Calculated properties

PET-OMat-S (machine-learned potential) predicts that Ta2W3TiC6 (space group P4mm, tetragonal) (remark: without LO-TO splitting) has a top zone-centre optical mode of 695 cm^-1.

PET-OMat-S (machine-learned potential) gives MnPdNi6 (space group P-6m2, hexagonal) (remark: without LO-TO splitting) a top zone-centre optical mode of 279 cm^-1.

PET-OMat-S (machine-learned potential) gives MnCoAl4O8 (space group F-43m) (remark: not the ground state; without LO-TO splitting) a top zone-centre optical mode of 756 cm^-1.

rVV10 predicts that C36H30N4 (space group P-1, triclinic) (remark: without LO-TO splitting) has a top zone-centre optical mode of 3131 cm^-1.

CHGNet 0.3.0 (machine-learned potential) predicts that Si (space group C2/m, monoclinic) (remark: without LO-TO splitting) has a top zone-centre optical mode of 422 cm^-1. Experiment gives Si (diamond cubic, Fd-3m) a highest zone-centre phonon of 520 cm⁻¹ (single crystal, micro-Raman).

PET-OMat-S (machine-learned potential) predicts that Mn3Fe3Co2Pd2 (space group P4mm, tetragonal) (remark: without LO-TO splitting) has a top zone-centre optical mode of 262 cm^-1.

PET-MAD-S 1.6 (machine-learned potential) gives Sr2HfZrSb4 (space group P2/m, monoclinic) (remark: without LO-TO splitting) a top zone-centre optical mode of 176 cm^-1.

MACE-MPA-0 (machine-learned potential) predicts that CoPt2AgAl4 (space group Pmmm, orthorhombic) (remark: without LO-TO splitting) has a top zone-centre optical mode of 359 cm^-1.

MACE-MPA-0 (machine-learned potential) gives Sr4CuO5 (space group I4/m, tetragonal) (remark: without LO-TO splitting) a top zone-centre optical mode of 395 cm^-1.

GGA-PBEsol predicts that Sc3GaO (space group Pmmm, orthorhombic) (remark: without LO-TO splitting) has a top zone-centre optical mode of 531 cm^-1.

PET-OMat-S (machine-learned potential) predicts that MgHg2Zn2S5 (space group C2221, orthorhombic) (remark: without LO-TO splitting) has a top zone-centre optical mode of 347 cm^-1.

MACE-MPA-0 (machine-learned potential) gives In3Al3N2As4 (space group P3m1) (remark: without LO-TO splitting) a top zone-centre optical mode of 675 cm^-1.